Q: What does PBE+D3(BJ) give for ordered W0.5Mo0.5SSe (space group P3m1, #156) (under 1.5 GPa)?
A: The atomic volume is 18.0 Å3/atom.

Q: What does PET-OMAD-S (machine-learned potential) give for ordered W0.375Mo0.625N (space group P-3m1, #164) ((0001)-plane biaxial strain: -1%)?
A: The atomic volume is 9.8 Å3/atom.

Task: estimate the MACE-MPA-0 (machine-learned potential) result for Pb3SnTe4 (space group P4/mmm, #123).
Answer: atomic volume 34.8 Å3/atom

Task: estimate the DFT (r2SCAN) result for hexagonal close-packed Os (under 7.5 GPa).
Answer: atomic volume 13.8 Å3/atom
Measurements on Os (P63/mmc) at ambient pressure find a volume of 13.99 Å³/atom (diffraction).

Q: What does DFT (PBE) give for Ho2Ni2Sn (space group P4/mbm)?
A: The atomic volume is 19.5 Å3/atom.

Task: estimate the PBE+D3(BJ) result for TiMoS2Se2 (space group P3m1, #156).
Answer: atomic volume 19.0 Å3/atom

Q: What does PET-MAD-S 1.6 (machine-learned potential) give for Ag5CuSn2 (space group Pm, #6) (uniaxial strain ∥ [001]: -1%)?
A: The atomic volume is 18.0 Å3/atom.

Q: What does DFT (PBE) give for cubic CaSnO3?
A: The atomic volume is 13.4 Å3/atom.
When it is measured, the volume is 12.28 Å³/atom (diffraction).

Task: estimate the revPBE result for fcc In.
Answer: atomic volume 28.8 Å3/atom
Experiment gives In (I4/mmm) a volume of 26.14 Å³/atom (diffraction).

Task: estimate the MACE-MPA-0 (machine-learned potential) result for La2FeGaO6 (space group P4/mmm).
Answer: atomic volume 12.1 Å3/atom

Q: What does PBE+D3(BJ) give for WMo2VTe8 (space group Pm, #6)?
A: The atomic volume is 23.9 Å3/atom.

Task: estimate the PBE+D3(BJ) result for ordered MoS0.25Se1.75 (space group P3m1, #156) ((0001)-plane biaxial strain: -1%).
Answer: atomic volume 19.1 Å3/atom